Zn$_7$CdTe$_8$ [P3m1] / r2SCAN0 / calculated minimum direct band gap: 2.899 eV
AlInO$_3$ [R3c], keeping the BiAlO$_3$ lattice / MVS / calculated minimum direct band gap: 2.996 eV
Hg$_3$CdSeTe$_3$ [R3m] / B3PW91 / calculated minimum direct band gap: 0.499 eV
Ga$_2$Cu$_3$ScO$_6$ [P$\bar{3}$m1] / HISS / calculated minimum direct band gap: 4.315 eV
CsNa2I3 [P-3m1] / PBEsol0 / calculated minimum direct band gap: 5.117 eV / Voigt–Reuss–Hill shear modulus: 7.17 GPa / Hill-averaged Young's modulus: 18.43 GPa / elastic stiffness constant C$_{11}$: 20.96 GPa / elastic stiffness constant C$_{12}$: 8.78 GPa / elastic stiffness constant C$_{13}$: 11.44 GPa
BeZnSe$_2$ [I$\bar{4}$2d], +1.5% [110]/[001] shear strain / DD-r2SCANH / calculated minimum direct band gap: 4.034 eV
Zn6S5Te [Cm], +2% uniaxial strain along [010] / DD-RSH-CAM / calculated minimum direct band gap: 2.382 eV
GaAlAsSb [Pmm2], at 1.5 GPa / DFT-HSE06 / calculated minimum direct band gap: 1.067 eV
CsNO2 [Cm] / MGGAC / calculated minimum direct band gap: 3.393 eV
AuY$_2$LiO$_2$Te$_2$ [P$\bar{4}$m2], uniaxial strain ∥ [100]: +2.4%, transverse dimensions constant / DFT-HSE06 / calculated minimum direct band gap: 1.906 eV / E$_{strained}$ − E$_{unstrained}$: 4.884 meV/atom / axial stress under uniaxial loading (tensile positive): 3.236 GPa
Sc$_2$SrS$_4$ [I422] / DFT-HSE06 / calculated minimum direct band gap: 2.773 eV / hole effective mass m$_h$* harmonically averaged over directions: 1.069 m₀
Zn$_2$MgSe$_3$ [P31m], keeping the MgZn$_2$S$_3$ lattice / DFT-r2SCAN / calculated minimum direct band gap: 2.800 eV
HgB$_2$C$_8$N$_8$ [P$\bar{3}$m1] / optB86b-vdW / calculated minimum direct band gap: 4.485 eV
PtRb$_2$P$_2$ [Cmcm] / DFT (LDA) / calculated minimum direct band gap: 0.597 eV
Zn$_2$CsBO$_3$Cl$_2$ [R32], (0001) in-plane biaxial strain of -0.5% / DFT-HSE06 / calculated minimum direct band gap: 5.964 eV / E$_{strained}$ − E$_{unstrained}$: 0.362 meV/atom / half-trace of the in-plane stress tensor (compression negative): -0.494 GPa
NiAs-type MgSe / DD-r2SCANH / calculated minimum direct band gap: 4.125 eV; vs measured: MgSe (zinc blende, F-43m): band gap = 4.05 eV (300 K)
sinoite (Si$_2$N$_2$O), (100) in-plane biaxial strain of -1.6% / DFT-HSE06 / calculated minimum direct band gap: 6.762 eV
Cd$_4$Mg$_2$S$_3$Se$_3$ [P3m1], (0001) in-plane biaxial strain of +2% / DFT-HSE06 / calculated minimum direct band gap: 2.080 eV
MgCu$_2$Cl$_4$ [P$\bar{4}$2m] / r2SCAN+D3(BJ) / calculated minimum direct band gap: 2.112 eV
PbSbO$_2$I [I4mm] / GW (G₀W₀@PBEsol) / calculated minimum direct band gap: 2.603 eV; vs measured: PbSbO2I (alloy, I4/mmm): band gap = 2.48 eV (UV/Vis diffuse reflectance)
InAl2P2As [P3m1], +1.5% biaxial strain in the (10-10) plane / mBJ / calculated minimum direct band gap: 1.591 eV
InP / QSGW / calculated minimum direct band gap: 1.548 eV; vs measured: band gap = 1.35 eV (cubic (-43m))
NaPSe3 [C2/m] / HISS+SOC / calculated minimum direct band gap: 2.783 eV
In3Al4P4As3 [R3m] / HSE12s / calculated minimum direct band gap: 1.564 eV